DFT results

Ga2VO4 (space group Imma) by DFT-HSE06 -> calculated least direct gap 0.79 eV
monoclinic ZnTiNb$_2$O$_8$ (space group P2) by DFT-HSE06 -> calculated least direct gap 4.20 eV
monoclinic Zn$_3$O(SO$_4$)$_2$ (space group P2$_1$/m) by DFT-HSE06 -> calculated least direct gap 5.68 eV
tetragonal Al$_2$BiP (space group I$\bar{4}$2d) by DFT-HSE06 -> calculated least direct gap 1.46 eV, calculated band gap with spin-orbit coupling 1.18 eV
wurtzite CdSe by HSE06+D3 -> calculated least direct gap 1.64 eV, calculated band gap with spin-orbit coupling 1.51 eV, density 5.73 g/cm³, energy above competing phases -346 meV/atom; vs measured: band gap = 1.74 eV (α, 298 K), band gap = 1.7 eV (300 K), density = 5.68 g/cm³ (hexagonal, class 6mm)
Bi2MgTe4 (space group R-3m) by DFT-HSE06 -> calculated least direct gap 1.18 eV
triclinic ordered Ag$_2$Te$_{0.5}$Se$_{2.5}$ (space group P$\bar{1}$) by DFT-HSE06 -> calculated least direct gap 0.75 eV
pyrochlore La$_2$Hf$_2$O$_7$ (space group Fd$\bar{3}$m) by PBE0 -> calculated least direct gap 6.69 eV, density 7.95 g/cm³, energy above competing phases -68 meV/atom; vs measured: density = 7.84 g/cm³ (pyrochlore)
orthorhombic BaF$_2$ by DFT-HSE06 -> calculated least direct gap 9.14 eV, calculated band gap with spin-orbit coupling 9.10 eV; vs measured: BaF2 (Fm-3m): band gap = 10.5 eV; BaF2 (fluorite, Fm-3m): smallest direct gap = 11.0 eV (single crystal, Γ15-Γ1 interband transition, above exciton peak, reflection spectra)
monoclinic Sr$_2$MgWO$_6$ (space group P2$_1$/c) by r2SCAN+rVV10 -> calculated least direct gap 3.46 eV; vs measured: Sr2MgWO6 (I4/m): optical gap = 3.6 eV (at room temperature, from the onset of optical absorption)
tetragonal Hg$_2$SnSiP$_4$ (space group I$\bar{4}$) by DFT-HSE06 -> calculated least direct gap 1.25 eV, calculated band gap with spin-orbit coupling 1.23 eV
zinc-blende ZnO by DFT-HSE06 -> calculated least direct gap 2.41 eV; vs measured: band gap = 3.27 eV (zinc blende)